First-principles data

crystal  space group  case  functional  remark  calculated VBM–CBM gap [eV]  experiment
orthorhombic Pb$_2$TeS  Pmmm  -  PBEsol  doubtful: the gap is so narrow that the bands may be crossed or inverted  0.10  -
hexagonal MoAs (molybdenum monoarsenide)  P$\bar{6}$m2  -  HSE06  -  0.00  -
InBN2  I-42d  (110) surface, 4.8 Å film  HSE06  -  1.49  -
orthorhombic Zr$_5$In$_3$  Fmmm  (110) face, 7.6 Å thin film  r2SCAN+rVV10  -  0.00  -
tetragonal Ca$_3$MgIn$_4$  P4/mmm  (110) face, 7.9 Å thin film  PBEsol  -  0.00  -
InGa3P4  Pm-3m  -  HSE06  -  0.00  -
CoZnSn  -  (100) film, about 10 Å thick (on the ordered crystal's own axes), with Mn for the outermost Co  HSE06  -  0.00  -
orthorhombic Pd$_3$CuZn  Cmcm  (001) face, 8.1 Å thin film  HISS  -  0.00  -
tetragonal Rh$_4$PtAl$_5$  P4/mmm  (110) face, 6.2 Å thin film  HISS  -  0.00  -
orthorhombic TaVGe  Pnma  (010) face, 6.8 Å thin film  HISS  -  0.00  -
orthorhombic InGaS$_3$  Cmc2$_1$  two-dimensional (2D) nanosheet, 1 ML  rev-vdW-DF2  -  1.97  bulk InGaS3 (P61): band gap 2.73 eV (imaging spectroscopic ellipsometry)
rhombohedral MgGa$_2$O$_4$ (magnesium gallate)  R3m  -  evGW0@r2SCAN  -  5.15  -